According to HSEsol+SOC, Ni1 W1 (space group Pmma, no. 51) has a calculated band-gap energy of 0.00 eV.
According to HSE06 hybrid DFT, As1 Au3 H3 La3 Sb2 (space group R3, no. 146) has a calculated band-gap energy of 0.64 eV.
According to HISS, cadmium cyanamide (CdCN2) (space group I-42d, no. 122) (biaxially strained by +1.5% in the (100) plane) has a calculated band-gap energy of 4.43 eV.
According to HSE06 hybrid DFT, ordered CaS0.5Se0.5 (space group R-3m, no. 166) (ε_biax = +1.5% in the (0001) plane, all other strains zero) has a calculated band-gap energy of 3.22 eV.
At the vdW-DF2 level, In2 Zn1 Zr1 (space group I4/mmm, no. 139) shows a calculated band-gap energy of 0.00 eV.
According to DD-r2SCANH, Cd1 Hg1 Mg1 Se3 (space group P-4m2, no. 115) has a calculated band-gap energy of 1.70 eV.
At the r2SCAN meta-GGA level, Hf3 Pd2 Si4 Ta1 (space group Cm, no. 8) shows a calculated band-gap energy of 0.00 eV.
According to AM05, Ge2 Pt2 S1 Te1 (space group P2_1, no. 4) (at a pressure of 5 GPa) has a calculated band-gap energy of 0.27 eV.
According to r2SCAN meta-GGA, Al2 Co3 Ge2 (space group Immm, no. 71) (ε_biax = +1% in the (100) plane, all other strains zero) has a calculated band-gap energy of 0.00 eV.
At the GW (G₀W₀@HSE06) level, ordered Ga0.25Al0.75N (space group Amm2, no. 38) (+1% uniaxial deformation along [100]) shows a calculated band-gap energy of 4.93 eV. As measured, Ga0.25Al0.75N (alloy, P63mc) has a band gap of 5.2 eV (film, doped, 295 K, photoluminescence).
At the DFT-LDA level, ordered Si0.5Sn0.5 (space group P-6m2, no. 187) (biaxially strained by +0.8% in the (0001) plane) shows a calculated band-gap energy of 0.00 eV.
According to r2SCAN meta-GGA, Au2 In3 Ir1 (space group P4/mmm, no. 123) has a calculated band-gap energy of 0.00 eV.
According to vdW-DF3-opt1, Ti2HfRh3 (space group P4/mmm) (on the lattice of Ti2NbRh3) has a calculated band-gap energy of 0.00 eV.
At the evGW@r2SCAN level, Ga2AlBN4 (space group P-42m) shows a calculated band-gap energy of 4.83 eV.
At the HISS level, Cu2 Mg1 Se4 Si1 (space group I-42m, no. 121) shows a calculated band-gap energy of 2.62 eV.
At the SOGGA11-X level, wurtzite-derived Mg2PN3 (uniaxial ε_[001] = +1%, ε⊥ = 0) shows a calculated band-gap energy of 7.16 eV. When unstrained Mg2PN3 (Cmc21) is measured, the band gap is 5.0 eV (powder, diffuse reflectance).
According to DFT-LDA, Pb5 S5 Se1 Sn1 (space group P3m1, no. 156) (biaxially strained by +2.4% in the (0001) plane) has a calculated band-gap energy of 0.00 eV.
At the DSH level, Al2 Ga1 In1 N4 (space group P-42m, no. 111) (biaxially strained by +2% in the (001) plane) shows a calculated band-gap energy of 3.42 eV.
At the r2SCAN meta-GGA level, Nb1 Si1 Ti1 (space group P-62m, no. 189) shows a calculated band-gap energy of 0.00 eV.
According to HSE06 hybrid DFT, IrB (space group P4/nmm) has a calculated band-gap energy of 0.00 eV.
At the HSE06 hybrid DFT level, V8Rh (space group I4/mmm) (+2.4% uniaxial strain along [001]) shows a calculated band-gap energy of 0.00 eV.
According to HSE06 hybrid DFT, ordered Mg0.25Zn0.75O (space group P-43m, no. 215) has a calculated band-gap energy of 2.91 eV. Experiment gives Mg0.25Zn0.75O (alloy, P63mc) a band gap of 3.83 eV (film, optical absorption).
At the PBEsol+D3(BJ) level, Au1 Sb1 Sr2 (space group Fm-3m, no. 225) shows a calculated band-gap energy of 0.56 eV.
According to HISS, In2SnTe5 (space group P1) has a calculated band-gap energy of 1.31 eV.
At the DFT-LDA level, Ba1 Y1 Zn4 (space group Immm, no. 71) shows a calculated band-gap energy of 0.00 eV.
At the mBJ level, Mg1 Rb1 Sb1 (space group P4/nmm, no. 129) (at a pressure of 1.5 GPa) shows a calculated band-gap energy of 1.74 eV.
According to DFT (PBEsol), ordered Ge0.1Sn0.9 (space group R3m, no. 160) (biaxially strained by +1.5% in the (0001) plane) has a calculated band-gap energy of 0.00 eV.
According to r2SCAN meta-GGA, Ti3 W5 (space group P-4m2, no. 115) has a calculated band-gap energy of 0.00 eV.
According to HSE06 hybrid DFT, Al2 I1 Na1 S3 (space group Cm, no. 8) has a calculated band-gap energy of 3.40 eV.
At the HSE06 hybrid DFT level, Hf2 O8 Si1 Sn1 (space group C2/m, no. 12) shows a calculated band-gap energy of 3.72 eV.
According to HSE06 hybrid DFT, Ti3Pt2PdIn2Al (space group Amm2) has a calculated band-gap energy of 0.00 eV.
According to HSE06 hybrid DFT, InAl4As2Sb3 (space group Cm) (+2% uniaxial strain along [010]) has a calculated band-gap energy of 1.49 eV.